{"compound": "K2Ti2O5", "space_group": "C2/m", "method": "DFT-HSE06", "magnetization M [Bohr magnetons per atom]": 0.00}
{"compound": "Ti7WRu6", "space_group": "R-3", "system": "(40-41) facet", "method": "DFT-r2SCAN", "surface energy σ [J m-2]": 3.04}
{"compound": "TaVC2", "space_group": "R-3m", "system": "(10-14) facet", "method": "DFT-r2SCAN", "surface energy σ [J m-2]": 1.52}
{"compound": "C2H6ON2", "space_group": "P2_1/c", "method": "r2SCAN+rVV10", "atomic volume [A^3/atom]": 7.7, "measured": "volume 8.20 Å³/atom (100 K, diffraction)"}
{"compound": "BaLaScOsSiO3", "space_group": "Pbcm", "method": "DFT-r2SCAN", "magnetization M [Bohr magnetons per atom]": 0.00}
{"compound": "Mn3Ga2Al", "space_group": "Cmmm", "system": "(131) surface", "method": "DFT-r2SCAN", "E_vac − EF [eV]": 4.58}
{"compound": "half-Heusler ZrNiSb", "system": "(110) facet, treated as non-magnetic", "method": "DFT-r2SCAN", "E_vac − EF [eV]": 4.16}
{"compound": "GeSi13C14", "space_group": "Pmm2", "method": "r2SCAN+rVV10", "magnetization M [Bohr magnetons per atom]": 0.00}
{"compound": "Ca2CuSi3", "space_group": "P6/mmm", "system": "(10-11) facet", "method": "DFT-r2SCAN", "E_vac − EF [eV]": 3.38}
{"compound": "Sr5Cu2O8", "space_group": "I4/mmm", "method": "r2SCAN+U", "atomic volume [A^3/atom]": 14.2}
{"compound": "Tl2Mg12Cd4InAlSe18", "space_group": "Pm", "method": "DFT-r2SCAN", "heat of formation [eV atom⁻¹]": -1.15}
{"compound": "Re5B2P", "space_group": "I4/mcm", "system": "(111) facet", "method": "DFT-r2SCAN", "surface energy σ [J m-2]": 2.40}
{"compound": "CoNiB2", "space_group": "P2_1/m", "method": "DFT-r2SCAN", "calculated density [g/cm^3]": 7.46, "energy above the lowest-energy combination of other phases [meV/atom]": 11, "atomisation energy per atom [eV atom⁻¹]": 5.67, "N(EF) [per eV per atom]": 0.47}
{"compound": "AlZr2SiTe2", "space_group": "P-4m2", "system": "(001) facet", "method": "DFT-r2SCAN", "surface energy σ [J m-2]": 0.09}
{"compound": "Rh3Cd2P", "space_group": "P4_132", "system": "(110) facet", "method": "RPBE", "remark": "on (110), next to Rh", "RPBE activation energy for H2O dissociation from the gas phase [eV]": 0.53, "RPBE energy barrier for H2O dissociation from the molecularly adsorbed state [eV]": 0.81, "transition-state energy ETS for dissociative adsorption of H2O with the RPBE functional [eV]": 0.53}
{"compound": "Mg2VO3", "space_group": "I4/mmm", "method": "DFT-HSE06", "calculated energy gap [eV]": 2.52}